crystal	space group	system	functional	remark	result	experiment
tetragonal Pb$_2$FeNbO$_6$	P4/mmm	(001) in-plane biaxial strain of +2.4%	DFT (PBE)	not the ground state	unit-cell parameter a 4.083 Å; lattice parameter c 7.990 Å; density ρ 8.215 g/cm³; ⟨d$_{NN}$⟩ 2.146 Å; min. Pb–1NN distance 2.688 Å; maximum distance from Pb to its first-shell neighbors 3.036 Å	unstrained PbNb0.5Fe0.5O3 (alloy, rhombohedral perovskite, R3m): density 8.47 g/cm³ (ceramic, 298 K, X-ray density, X-ray diffraction)
orthorhombic WMo$_3$S$_8$	Imm2	uniaxial [100] strain of -1.5%	PBE+D3(BJ)	-	unit-cell parameter a 3.103 Å; b lattice parameter 24.21 Å; lattice parameter c 5.474 Å; density ρ 5.881 g/cm³; ⟨d$_{NN}$⟩ 2.393 Å; min. S–1NN distance 2.391 Å	-
marcasite-type FeSe$_2$	Pnnm	-	DFT (PBE)	doubtful	unit-cell parameter a 4.809 Å; b lattice parameter 5.788 Å; lattice parameter c 3.606 Å; density ρ 7.075 g/cm³; ⟨d$_{NN}$⟩ 2.372 Å	a = 4.783, b = 5.777, c = 3.579 Å (50 K, diffraction, on the paper's own axes), density 7.134 g/cm³ (300 K)
FeSi-type RuSi	P213	-	DFT (PBE)	-	unit-cell parameter a 4.735 Å; density ρ 8.080 g/cm³; ⟨d$_{NN}$⟩ 2.392 Å; shortest Ru nearest-neighbor distance 2.392 Å	a = 4.703 Å (FeSi type), density 8.3 g/cm³ (cubic, T^4)
Cd$_2$In$_2$O$_5$	-	sheet	DFT (PBEsol)	-	unit-cell parameter a 3.313 Å; ⟨d$_{NN}$⟩ 2.226 Å; out-of-plane distance between the outermost atoms 9.950 Å	-
Zr3TiO8	I-42m	-1.5% biaxial strain in the (001) plane	DFT (PBE)	-	unit-cell parameter a 4.994 Å; lattice parameter c 10.67 Å; density ρ 5.611 g/cm³; ⟨d$_{NN}$⟩ 1.973 Å; min. Ti–1NN distance 1.851 Å; maximum distance from Ti to its first-shell neighbors 1.851 Å	-
trigonal CaAl$_2$CGe	P3m1	-	DFT (PBE)	-	unit-cell parameter a 3.852 Å	-
2H-WSe$_2$	P6$_3$/mmc	(0001) in-plane biaxial strain of -2%	PBE+D3(BJ)	-	unit-cell parameter a 3.212 Å; lattice parameter c 12.87 Å; density ρ 9.869 g/cm³; ⟨d$_{NN}$⟩ 2.523 Å; min. Se–1NN distance 2.523 Å; maximum distance from Se to its first-shell neighbors 2.523 Å	unstrained WSe2 (hexagonal, P63/mmc): a = 3.28, c = 12.98 Å, density 9.2 g/cm³ (298 K)